Simulation summary

Within r²SCAN, trigonal Ge₂Si (P3m1) (+1% axial strain in the [11-20] direction) is found to have a volume per atom of 21.9 Å^3/atom. rhombohedral Ga₇NSb₆ (R3m) was studied in PET-OMat-S (machine-learned potential), where its volume per atom equals 27.5 Å^3/atom. Within GGA-PBEsol, monoclinic La₂LuScO₆ (Pm) is found to have a volume per atom of 16.0 Å^3/atom. Within r²SCAN, tetragonal AlHf₂NbO₈ (I-4) is found to have a volume per atom of 10.5 Å^3/atom. YCrGe3 (P63/mmc) (spins ferromagnetic) was studied in GGA-PBEsol, where its volume per atom equals 17.4 Å^3/atom. orthorhombic Ho₂CoGeSi₃ (Cmcm) was studied in GGA-PBE, where its volume per atom equals 18.6 Å^3/atom. Within LDA, rhombohedral Cd₂AsBr (R-3m) is found to have a volume per atom of 23.6 Å^3/atom. TiCrP (P-62m) (at 15 GPa) was studied in PET-MAD-S 1.6 (machine-learned potential), where its volume per atom equals 11.8 Å^3/atom. When TiCrP (P-62m) at ambient pressure is measured, the volume is 12.96 Å³/atom (diffraction). Within PBE+D3, hexagonal InGaS₂ (P-6m2) (+3% axial strain in the [0001] direction) is found to have a volume per atom of 25.1 Å^3/atom. Within GGA-PBEsol, tetragonal GaPO₄ (I-4) is found to have a volume per atom of 15.1 Å^3/atom. In the lab, GaPO4 (P3121) shows a volume of 12.60 Å³/atom (173 K, diffraction). Within PET-OMat-S (machine-learned potential), Ti2CoCu (P4/mmm) is found to have a volume per atom of 13.8 Å^3/atom. SnSi9 (Cm) was studied in PET-OMat-S (machine-learned potential), where its volume per atom equals 21.7 Å^3/atom.